First-principles data

r²SCAN predicts that gamma-N3Nb4 (strained +2.4% in shear between [110] and [001]) has a density of states within about 0.2 eV of the Fermi level of 0.372 states/eV per atom.

GGA-PBEsol predicts that Ni6GeSi (P4/mmm) (-1% biaxial strain in the (001) plane) (remark: doubtful) has a density of states within about 0.2 eV of the Fermi level of 0.456 states/eV per atom.

MS2 predicts that Os (P63/mmc) has a density of states within about 0.2 eV of the Fermi level of 0.562 states/eV per atom and a mean Fermi velocity of 8.062 10⁵ m/s.

GGA-PBEsol predicts that cubic NNb (Fm-3m, #225) has a density of states within about 0.2 eV of the Fermi level of 0.501 states/eV per atom, a mean Fermi velocity of 8.273 10⁵ m/s, a shear modulus (Hill average) of 138.7 GPa, a Young's modulus (Hill average) of 365.3 GPa, an elastic constant C11 of 705.4 GPa and an elastic constant C12 of 147.2 GPa. Experimentally, it has a shear modulus of 165 GPa (Voigt average of elastic constants measured by neutron scattering), a Young's modulus of 400 GPa (sound velocity), a C11 of 608 GPa (295 K, neutron scattering) and a C12 of 134 GPa (295 K, neutron scattering).

LDA gives BaSrIrO4 (I4mm) (-4.5% uniaxial strain along [100]) a density of states within about 0.2 eV of the Fermi level of 0.321 states/eV per atom.

LDA predicts that cubic Fe2RuZn (Fm-3m, #225) has a density of states within about 0.2 eV of the Fermi level of 1.371 states/eV per atom, a mean Fermi velocity of 1.739 10⁵ m/s, a spin polarisation near the Fermi level of -30.13 % and a largest spin moment on one atom of 2.310 μB.

GGA-PBE predicts that tetragonal CHfN2V2 (I4/mmm, #139) (in the unit cell of Zr2HfCN2) has a density of states within about 0.2 eV of the Fermi level of 0.842 states/eV per atom, a spin polarisation near the Fermi level of 61.07 % and a largest spin moment on one atom of 1.276 μB.

r²SCAN predicts that tetragonal CGeSi2 (P-4m2, #115) has a density of states within about 0.2 eV of the Fermi level of 0.162 states/eV per atom.